spinel CoRh2O4 (at 4 gigapascals) was studied in RPBE+U, where its largest atomic spin magnetic moment equals 2.731 μ_B. In experiments on CoRh2O4 (Fd-3m), the ordered moment is 3.11 μB (for Co, at 4 K, by neutron diffraction, on a powder).

trigonal Mn2CoF9 [P-3m1, #164] was studied in r²SCAN, where its largest atomic spin magnetic moment equals 3.800 μ_B.

Within HSE06, tetragonal NbVO4 [I41md, #109] (-4.5% axial strain in the [001] direction) is found to have a largest atomic spin magnetic moment of 1.403 μ_B.

Within PBE, tetragonal CuInV2O6 [P4/mmm, #123] (remark: doubtful) is found to have a largest atomic spin magnetic moment of 0.473 μ_B.

monoclinic Li2CrF5 [C2/c, #15] was studied in PBE+U, where its largest atomic spin magnetic moment equals 2.910 μ_B.

Within PBE+U, MnVO4 [Pmn21] is found to have a largest atomic spin magnetic moment of 3.166 μ_B.

orthorhombic HfCoAl [Amm2, #38] was studied in PBE, where its largest atomic spin magnetic moment equals 0.000 μ_B.

orthorhombic LaCoSi2O7 [Cmme, #67] was studied in r²SCAN, where its largest atomic spin magnetic moment equals 1.880 μ_B.

MnCl2 [C2/m] was studied in PBE, where its largest atomic spin magnetic moment equals 4.332 μ_B.

orthorhombic CoPtF4 [Cmmm, #65] was studied in PBEsol+U (remark: doubtful: the run may have ended in a false, metastable or unconverged electronic or spin state), where its largest atomic spin magnetic moment equals 2.689 μ_B.

Within PBEsol, cubic PbCaFeBiO6 [F-43m, #216] is found to have a largest atomic spin magnetic moment of 2.395 μ_B.

orthorhombic Ag5CoO4 [Pmn21, #31] was studied in PBE+U, where its largest atomic spin magnetic moment equals 2.910 μ_B.

Within r²SCAN, rhombohedral LiMnF3 [R-3, #148] is found to have a largest atomic spin magnetic moment of 4.596 μ_B.

ilmenite-type MnNiO3 [R-3] was studied in r²SCAN, where its largest atomic spin magnetic moment equals 2.774 μ_B. In experiments on it, the ordered moment is 2.2 μB (for Mn, neutron diffraction).

Within PBE+U, orthorhombic SrCr2SnO6 [Amm2, #38] is found to have a largest atomic spin magnetic moment of 2.800 μ_B.

Within r²SCAN, monoclinic BaSrCo2F8 [P21/m, #11] is found to have a largest atomic spin magnetic moment of 2.740 μ_B.